Calculated properties

With r2SCAN, we obtain for YbIr2Ge2 (P4/nmm) a ρ of 13.14 g/cm³, an energy above the convex hull of competing phases of 30 meV per atom, a cohesive energy per atom of 5.55 eV atom⁻¹ and a DOS at the Fermi level of 0.69 per eV per atom.
Calculations on calcium carbide-II with r2SCAN yield a formation energy of -0.14 eV atom⁻¹. Experiment gives CaC2 (I4/mmm) a formation enthalpy of -62.7 kJ/mol (298 K).
With r2SCAN, we obtain for Ta3Os (No. 129) a magnetic moment of 0.00 μB per atom.
Calculations on Ni3AuN(100) (No. 221) with PBEsol yield a surface energy σ of 1.65 J m⁻².
With r2SCAN+rVV10, we obtain for Na4Ag2FeCl8 (No. 139) a ρ of 3.23 g/cm³, an energy above the convex hull of competing phases of 8 meV per atom and a cohesive energy per atom of 3.30 eV atom⁻¹.
Calculations on SrBS2 (No. 12) with HSE06 yield a theoretical band gap of 1.73 eV.
Calculations on Pd2CuAg (No. 166) with r2SCAN yield a shear modulus G of 53 GPa and a Young's modulus E of 143 GPa.
Calculations on Sn3VMo3SbO16 (No. 6) with r2SCAN yield a magnetic moment of 0.00 μB per atom.
With HSE06 with spin-orbit coupling, we obtain for chalcopyrite magnesium silicon arsenide (No. 122) a HSE06 spin splitting at the conduction band minimum of 0.000 meV, a linear spin-splitting coefficient at the conduction band minimum (HSE06) of 0.01 eV Å, a Rashba character of the spin texture around the conduction band minimum in HSE06 of 0.00 %, a valence-band-edge valley splitting calculated with HSE06 of 0.000 meV and a HSE06 lowest direct band gap minus fundamental band gap, both including spin–orbit coupling of 0.00 eV.
Calculations on EuLu6ZrMo12O48 (No. 1) with PBE0 yield a theoretical direct band gap of 1.85 eV, a ρ of 3.85 g/cm³ and an energy above the convex hull of competing phases of 1 meV per atom.
Calculations on SnOF2 (No. 62) with r2SCAN+rVV10 yield a magnetic moment of 0.00 μB per atom.
Calculations on AgCuSnTe3(102) (No. 11) with r2SCAN+rVV10 yield a workfunction of 5.06 eV.
With HSE06, we obtain for HfGe4O10 (Pbcn) a theoretical direct band gap of 4.23 eV.
Calculations on YFe5Ge (No. 129) with r2SCAN (remark: the magnetic order is undecided) yield a max. atomic moment of 2.86 μ_B, a saturation magnetization of 1.47 T, a magnitude of the spin polarization at the Fermi level of 47 % and an energy of the lowest non-ferromagnetic order relative to the ferromagnetic state of 0.0 meV per magnetic atom.
With HSE06+D3, we obtain for SeS (selenium monosulfide) (No. 154) a volume of 24.8 Å3/atom.
Calculations on K6OS2 (No. 189) with r2SCAN+rVV10 yield a ρ of 2.26 g/cm³, an energy above the convex hull of competing phases of 51 meV per atom and a cohesive energy per atom of 2.82 eV atom⁻¹.
Calculations on stillwellite-type strontium borophosphate with r2SCAN yield a volume of 11.6 Å3/atom. Experiment gives SrBPO5 (P3121) a volume of 11.54 Å³/atom (diffraction).
With r2SCAN, we obtain for CuAuBe4 (No. 216) a formation energy of -0.18 eV atom⁻¹.
Calculations on the (10-17) surface of Ni3Ga3Ge2 (R3m) (no spin) with r2SCAN yield a surface energy σ of 1.14 J m⁻².
Calculations on Lu4Sc4GaAl7O24 (I41/a) with HSE06 yield a theoretical band gap of 6.04 eV.
Calculations on V4ZnSb2 (No. 140) with r2SCAN+rVV10 yield a magnetic moment of 0.00 μB per atom.
Calculations on Pt4CuBe2 (No. 139) with r2SCAN yield a ρ of 16.33 g/cm³, an energy above the convex hull of competing phases of 5 meV per atom, a cohesive energy per atom of 5.43 eV atom⁻¹ and a DOS at the Fermi level of 0.33 per eV per atom.
Calculations on spinel cobalt rhodite with r2SCAN+U yield a ρ of 7.04 g/cm³ and an energy above the convex hull of competing phases of -44 meV per atom.
Calculations on Fe3Pt(110) (No. 223) with r2SCAN yield a surface energy σ of 2.28 J m⁻².
Calculations on Pd5Pb3(010) (No. 59) with r2SCAN yield a surface energy σ of 0.85 J m⁻².
Calculations on Pt2Br3F5(010) (No. 13) with r2SCAN+rVV10 yield a VBM depth below vacuum (semi-local functional) of 8.03 eV and an EA (semi-local DFT) of 6.76 eV.
With a hydrogen-like model (on r2SCAN's band mass), we obtain for substitutional scandium on the hafnium site in NiHf3S6 (No. 157) (remark: a hydrogen-like estimate) a DD-RSH-CAM acceptor ionisation energy of the defect, measured from the valence band edge of 0.02 eV and a DD-RSH-CAM depth of the defect's deepest level from the nearer band edge of 0.02 eV.
Calculations on Ba2Ca(O2)3 (C2/c) with r2SCAN yield a magnetic moment of 0.00 μB per atom.
With r2SCAN+U, we obtain for Mo3O8 (No. 11) a max. atomic moment of 0.43 μ_B and an energy of the lowest non-ferromagnetic order relative to the ferromagnetic state of -5 meV per magnetic atom.
Calculations on Ca6C9H9I2Br10 (P-3) with r2SCAN yield a magnetic moment of 0.00 μB per atom.
With r2SCAN, we obtain for ordered Sr0.5Ca0.5Rh2 (No. 164) a volume of 18.2 Å3/atom.
With r2SCAN, we obtain for TlGa3As4 (No. 121) a formation energy of -0.31 eV atom⁻¹.